Simulation summary

PW91 run on ordered Sn0.25Si0.75 (P-4m2, #115), -1.6% [100] uniaxial strain finished: strain energy = 2.403 meV atom⁻¹, uniaxial stress σ (positive in tension) = -2.030 GPa
PET-MAD-S 1.6 (machine-learned potential) run on PtMo2Nb (P42/mmc, #131) finished: lowest optical phonon frequency at Γ (imaginary shown as negative) = 55.50 cm-1
GGA-PBEsol run on AlAu2Ti (Fm-3m, #225) finished: mass density = 12.02 g/cm^3, average distance from each atom to its closest neighbor = 2.760 Å, lattice constant a = 6.374 Å, average distance from the Au site to its 8 nearest neighbors = 2.760 Å
GGA-PBEsol run on In (indium metal) (I4/mmm, #139), +3% shear deformation between [001] and [100] finished: calculated band gap = 0.00 eV; vs measured: unstrained In (I4/mmm): band gap 0 eV (a metal, no gap)
PET-OMAD-S (machine-learned potential) run on beta-SrBr2 (Fm-3m) (remark: without LO-TO splitting) finished: highest phonon wavenumber at q = 0 (without LO–TO splitting) = 111 cm-1
r²SCAN run on RuS2 (ruthenium(IV) sulfide) (P42/mnm, #136) finished: E_form = -0.40 eV per atom; vs measured: RuS2 (Pa-3): formation enthalpy -47 kcal/mol (298 K)
GGA-PBEsol run on AlMoTiC (P63mc, #186) finished: lowest optical phonon frequency at Γ (imaginary shown as negative) = 88.17 cm-1, phonon-limited basal-plane resistivity at 300 K = 18.32 μΩ-cm, phonon-limited electrical resistivity ρ_c at 300 K = 64.08 μΩ-cm, λ_e-ph = 0.301, average distance an electron travels between collisions at 300 K = 6.883 nm
TPSS run on delafossite silver indium oxide (R-3m, #166) (remark: doubtful: the gap is so narrow that the bands may be inverted) finished: hole effective mass m_h* harmonically averaged over directions = 1.452 m0
GGA-PBE run on zinc-blende AlP (F-43m), -1% biaxial strain in the (001) plane finished: strain energy = 1.736 meV atom⁻¹, mean in-plane stress σ_∥ (positive = tensile) = -1.312 GPa
GGA-PBEsol run on ordered Ta0.5Nb0.5C (P-6m2, #187) finished: E_form = -0.44 eV per atom
PET-MAD-S 1.6+D3(BJ) (machine-learned potential) run on Al2NP (R3m, #160) finished: bulk modulus K = 124 GPa
GGA-PBEsol run on rock-salt RbF (Fm-3m) finished: lattice constant a = 5.609 Å, mass density = 3.933 g/cm^3, average distance from each atom to its closest neighbor = 2.804 Å, mean F–neighbor distance (6 nearest neighbors) = 2.804 Å; vs measured: a = 5.64 Å (298 K), density 3.843 g/cm³ (rock salt, polycrystal)
GGA-PBEsol run on cubic boron monophosphide, at 10 GPa finished: lattice constant a = 4.441 Å, mass density = 3.168 g/cm^3, average distance from each atom to its closest neighbor = 1.923 Å, smallest first-neighbour distance of boron = 1.923 Å, distance from B to its farthest first-shell neighbor = 1.923 Å, volume change = -5.208 %; vs measured: BP (sphalerite, F-43m) at ambient pressure: density 2.89 g/cm³ (300 K, pycnometry); BP (zinc blende, F-43m) at ambient pressure: a = 4.538 Å (single crystal, 100 K, single-crystal XRD)
PET-OMAD-S (machine-learned potential) run on hcp rhenium (remark: without LO-TO splitting) finished: highest phonon wavenumber at q = 0 (without LO–TO splitting) = 147 cm-1
GGA-PBEsol run on rock-salt PbSe (Fm-3m) (remark: doubtful) finished: directionally averaged linear coefficient of thermal expansion (CTE) at 300 K = 19.69 10⁻⁶/K, overall Grueneisen parameter (T = 300 K) = 2.211; vs measured: linear thermal expansion coefficient 19.4 10⁻⁶/K (295 K), Grüneisen parameter 1.65 (NaCl type)
GGA-PBEsol run on ordered Mg0.5Zn0.5O (P-4m2, #115), +1% equibiaxial strain in (100) finished: bulk modulus K = 127 GPa